Simulation summary

formula  symmetry  case  method  remark  result  experiment
SnHf3N2  P63/mmc  neutral Sn antisite on the Hf site (Sn_Hf) (6-fold site), 36-atom cell, from the pure elements  PBEsol  -  formation energy 6.66 eV  -
Ga6N2As3Sb  Pmm2  -  r2SCAN  -  density 5.750 g/cm³; mean distance to the nearest neighbour 2.192 Å; lattice constant a 3.763 Å; lattice constant b 11.51 Å; lattice constant c 5.286 Å; mean distance from N to its 4 nearest neighbours 2.059 Å  -
BiInMg  Pnma  neutral Bi antisite on the In site (Bi_In), 24-atom cell  v2-sregTM  -  density of states within about 0.4 eV of the Fermi level 0.332 states/eV per atom  -
Cu2Pd5Ti(100) surface  I4/mmm  9.8 Å film  HSE06  -  work function 4.53 eV  -
Au2NiMo(110) surface  P4mm  3.9 Å film  PET-OMat-S (machine-learned potential)  -  surface energy 1.45 J/m2  -
Zr2Pt3PdSi4  P-4m2  neutral Pd vacancy, 40-atom cell  HSE06  doubtful: the average over energy may be far from the value at the Fermi level itself, and can even change the other way  density of states within about 0.4 eV of the Fermi level 0.280 states/eV per atom  -
half-Heusler CuMgSb(110) surface  F-43m  8.7 Å film  r2SCAN  -  density of states within about 0.2 eV of the Fermi level 0.099 states/eV per atom  -
Sn4Nb2S6Se5Cl  Cm  close pair  LDA  doubtful: it includes the strain energy of another functional's geometry  interaction energy of the pair (negative for attraction) -0.344 eV  -
GaAlInAs2Sb  P1  -  PBEsol  doubtful: it relaxed to a cell whose proportions differ from the given one's by over 8%  formation energy -0.22 eV/atom  -
Co3Pt5  P4/mmm  -  HSEsol  doubtful: the cells may be in different spin or electronic states, so their differences needn't come from the stated change  magnetic moment 0.99 μB/atom  -
VMgO3  Cmcm  Ni incorporated on the vanadium sublattice (Ni_V), 1 in 6  r2SCAN  -  calculated widest gap near the Fermi level 0.799 eV; calculated gap between filled and empty levels 0.088 eV  -
diiron silicide (Fe2Si)  P-62m  -  HSE06  -  calculated band gap 0.00 eV  -
Cu2Sb3(10-11) surface  R-3c  5.6 Å film  HSE06  -  calculated band gap 0.00 eV  -
stillwellite-type LaBSiO5  P31  neutral interstitial Cu atom (Cu_i), 24-atom cell  optPBE-vdW  -  net spin moment of the cell 1 μB; largest spin moment on one atom 0.207 μB  -
Ti6C3O2  C2/m  (110) surface, 4.3 Å film  r2SCAN  -  surface energy 2.80 J/m2  -
Mg6Si2N  Fm-3m  -  BEEF-vdW  -  formation energy -0.21 eV/atom  -
Zn2CuY3Mg3(10-10) surface  P-62m  19.2 Å film  r2SCAN  -  surface energy 1.32 J/m2  -
ZrTiMoCu  F-43m  Ta substituting for Ti, 1 in 8  PBEsol  -  density of states within about 0.4 eV of the Fermi level 0.781 states/eV per atom  -
Li2O  Fm-3m  -  PBEsol0  -  calculated widest gap near the Fermi level 7.264 eV; calculated gap between filled and empty levels 7.264 eV  band gap 8.0 eV
CuNaCsP  P21/m  Sn incorporated on the P sublattice (Sn_P), 1 in 8  PBEsol+U  -  net spin moment of the cell 0.920 μB; largest spin moment on one atom 0.187 μB  -
NiCuRuW  Pmmm  -  HSE06  -  density of states within about 0.4 eV of the Fermi level 0.505 states/eV per atom; shear modulus (Hill average) 89.64 GPa; Young's modulus (Hill average) 241.4 GPa; energy of mixing from WRuNi2 and WRuCu2 in the P4/mmm structure 2.864 meV/atom; Poisson's ratio (Hill average) 0.347; longitudinal speed of sound in a polycrystal 5.369 km/s  -
Sn6Pd5Mg4  Cm  Ag incorporated on the Mg sublattice (Ag_Mg) (site 3 of 4), 1 in 12  PBEsol  -  density of states within about 0.4 eV of the Fermi level 0.396 states/eV per atom  -
MoLu2O6(101) surface  I-42m  7.7 Å film  HSE06  -  ionization potential 7.55 eV  -
ScHfAg  -  (001) film, about 12 Å thick ({001} on the underlying tetragonal axes)  PBEsol  -  lattice constant a 3.163 Å; lattice constant b 6.316 Å; mean distance to the nearest neighbour 2.922 Å; height between the outermost atoms 9.961 Å  -
Nb2Ti3  I4/mmm  -  TM  doubtful: it includes the strain energy of another functional's geometry  formation energy 0.09 eV/atom  -
Zn3HgCd2Se6  P3m1  Sb incorporated on the Cd sublattice (Sb_Cd) (site 2 of 2), 25% Sb  r2SCAN  doubtful  net spin moment of the cell 0.500 μB; largest spin moment on one atom 0.143 μB  -
GaMn8Ge3  Amm2  -  optPBE-vdW  -  density of states within about 0.4 eV of the Fermi level 1.093 states/eV per atom; spin polarisation near the Fermi level -17.83 %; largest spin moment on one atom 3.204 μB  -
AsSBr  P21/m  Zn incorporated on the As sublattice (Zn_As), 1 in 8  r2SCAN+D3(BJ)  -  substitution energy -0.75 eV  -
Ga4In2As5Sb  C2  P incorporated on the As sublattice (P_As) (site 1 of 3), 1 in 10  r2SCAN  -  lattice constant a 17.54 Å; lattice constant b 5.890 Å; lattice constant c 5.877 Å; mean distance from the doped site to its 4 nearest neighbours 2.464 Å; change in volume per atom -0.917 %  -
Ge3Bi2S6  R3m  neutral interstitial Bi (Bi_i), 33-atom cell, from the pure elements  PET-MAD-S 1.6 (machine-learned potential)  doubtful: it includes the strain energy of another functional's geometry  formation energy 0.93 eV  -
Pt3Cu  Cmmm  neutral Cu vacancy, 32-atom cell  r2SCAN+D3(BJ)-ATM  -  density of states within about 0.4 eV of the Fermi level 0.907 states/eV per atom  -
MnCaAsH(100) surface  P4/nmm  3.8 Å film  r2SCAN  -  calculated band gap 0.00 eV  -